Q: What does MACE-MPA-0+D3(BJ) (machine-learned potential) give for LiThNSe [R-3m, No. 166] (+4.5% shear strain between [11-20] and [1-100])?
A: The total energy per atom referenced to zero strain is 5.286 meV/atom and the τ_shear is 2.000 GPa.

Task: estimate the r2SCAN+D4 result for Sr2Bi2O7 [Imma, No. 74] (+1% biaxial strain in the (010) plane, other dimensions held).
Answer: total energy per atom referenced to zero strain 2.540 meV/atom and avg. in-plane stress (+ = tension) 2.646 GPa

Task: estimate the PBEsol result for SrLaAu2P2 [P-3m1, No. 164].
Answer: bulk modulus B 86 GPa

Task: estimate the PBEsol+DMFT result for Ru2IrNi2Al5 [P4mm, No. 99].
Answer: largest long-lived d-shell local moment in the paramagnetic state 0.081 Bohr magnetons, maximum equal-time d-shell moment 1.366 Bohr magnetons and quasiparticle mass renormalization 1.139

Task: estimate the MACE-MPA-0 (machine-learned potential) result for NbZn2 [P6/mmm].
Answer: average volume per atom 15.3 Å3/atom
Experimentally, NbZn2 (P63/mmc) has a volume of 15.02 Å³/atom (diffraction).

Task: estimate the HSE06 result for BaSr3Sn2Te6 [Cm].
Answer: calculated VBM–CBM gap 1.87 eV

Q: What does r2SCAN+SOC give for TaNbCN [R3m, No. 160]?
A: The mean density of states in a window of roughly ±0.2 eV centred on EF is 0.268 states/eV per atom and the mean magnitude of the group velocity on the Fermi surface is 8.075 10⁵ m/s.

Q: What does PBEsol give for Mg2V2O7 [P-1] (+0.8% uniaxial strain along [100])?
A: The total energy per atom referenced to zero strain is 0.261 meV/atom and the uniaxial stress (tension positive) is 0.853 GPa.

Task: estimate the HSE06 result for Hf4LiCu [Cmmm].
Answer: min. optical phonon freq. at Γ (imag. as negative) 107.5 1/cm

Task: estimate the r²SCAN result for omega-elemental iron.
Answer: lattice parameter a 4.211 angstrom, c-axis lattice parameter 2.404 angstrom, theoretical density 7.536 g/cc and mean nearest-neighbour distance 2.404 angstrom
When Fe (Im-3m) is measured, the density is 7.87 g/cm³ (at STP).

Task: estimate the PET-OMat-S (machine-learned potential) result for CuTl2PS2 [I-4m2, No. 119].
Answer: average volume per atom 24.7 Å3/atom

Q: What does PBEsol give for Li3Ga [Fm-3m] (remark: without LO-TO splitting)?
A: The highest Γ-point phonon frequency is 389 1/cm.

Task: estimate the LAK result for CaRh2B2 [Fddd, No. 70] (remark: doubtful: it includes the strain energy of another functional's geometry).
Answer: ΔEf -0.62 eV per atom

Task: estimate the SCAN result for ZrMoS4 [Pmmn, No. 59] (+2.4% uniaxial strain along [100]).
Answer: mean density of states in a window of roughly ±0.4 eV centred on EF 0.555 states/eV per atom

Q: What does PET-OMAD-S (machine-learned potential) give for CsRb3K2As2 [P3m1, No. 156] (at 3 GPa)?
A: The average volume per atom is 34.0 Å3/atom.

Q: What does PBEsol give for ZrIrZnIn [F-43m, No. 216]?
A: The bulk modulus B is 159 GPa.

Q: What does DSH give for LaRhF6 [R-3, No. 148] (on the lattice of YRhF6)?
A: The calculated minimum direct energy gap is 8.340 eV.

Q: What does optB88-vdW give for β-niobium subnitride (remark: doubtful: it includes the strain energy of another functional's geometry)?
A: The ΔEf is -1.02 eV per atom.
In experiments on Nb2N (P-31m), the formation enthalpy is -255.6 kJ/mol, or -0.8832 eV/atom (298.15 K, combustion bomb calorimetry).

Q: What does HSE06 give for La4Lu2O9 [P-3m1, No. 164]?
A: The calculated minimum direct energy gap is 5.464 eV.

Task: estimate the r²SCAN result for LuCuOS [Cmme, No. 67].
Answer: theoretical density 7.686 g/cc, mean nearest-neighbour distance 2.184 angstrom, lattice parameter a 5.320 angstrom, b-axis length 5.327 angstrom, c-axis lattice parameter 8.740 angstrom and average of the 2 shortest interatomic distances from the Cu site 2.186 angstrom

Q: What does PBEsol give for ScIn2AlN4 [Cmmm]?
A: The isotropic shear modulus μ (Hill approximation) is 118.0 GPa, the aggregate Young's modulus Y (VRH) is 296.3 GPa, the ν_VRH is 0.255, the longitudinal sound velocity vl (polycrystalline) is 7.382 km/s and the transverse elastic wave velocity in the polycrystal is 4.231 km/s.

Task: estimate the HSE06 result for ordered Hf0.5Zr0.5O2 [I-4m2, No. 119] (+0.75% biaxial strain in the (001) plane).
Answer: calculated minimum direct energy gap 5.876 eV

Q: What does r²SCAN give for Na2Sc2S3Te [C2, No. 5] (remark: doubtful: it relaxed to a cell whose proportions differ from the given one's by over 8%)?
A: The average volume per atom is 28.4 Å3/atom.

Q: What does LDA (VWN) give for wurtzite BeO [P63mc] (+2% biaxial strain in the (10-10) plane, other dimensions held)?
A: The calculated VBM–CBM gap is 7.13 eV.
When unstrained BeO (P63mc) is measured, the band gap is 10.5 eV.

Task: estimate the PBEsol result for CoGaAl2 [Cmcm, No. 63].
Answer: resistivity ρ at 300 K 19.4 μΩ cm

Q: What does AM05 give for LaLu3O6 [Pmn2_1, No. 31] (remark: doubtful: it includes the strain energy of another functional's geometry)?
A: The La2O3–Lu2O3 mixing energy (Pnma endmembers as reference) is 16.80 meV/atom.

Task: estimate the AM05 result for CrFePd8Au2 [Fmmm] (remark: not the ground state).
Answer: mean density of states in a window of roughly ±0.4 eV centred on EF 1.098 states/eV per atom, degree of spin polarisation around EF 7.51 % and largest single-site spin moment (m_max) 3.368 Bohr magnetons

Task: estimate the PET-OMat-S (machine-learned potential) result for Sc2Ta3TiFe6 [I4mm].
Answer: ΔEf -0.25 eV per atom

Q: What does PBEsol give for Cs2KAu3Br6 [C2/m, No. 12]?
A: The theoretical density is 3.749 g/cc, the mean nearest-neighbour distance is 2.663 angstrom, the lattice parameter a is 9.831 angstrom, the b-axis length is 17.07 angstrom, the c-axis lattice parameter is 7.982 angstrom and the conventional-cell β is 114.6 °.

Q: What does PBEsol give for Cs2KZrOCl5 [I4mm, No. 107]?
A: The average volume per atom is 30.1 Å3/atom.

Q: What does r²SCAN give for K2MgSnS4 [I-42m, No. 121] (on the lattice of K2MgGeS4) (remark: without LO-TO splitting)?
A: The highest Γ-point phonon frequency is 391 1/cm.

Q: What does MS2 give for HfTi2Ru3Al6 [Imm2, No. 44]?
A: The calculated VBM–CBM gap is 0.29 eV.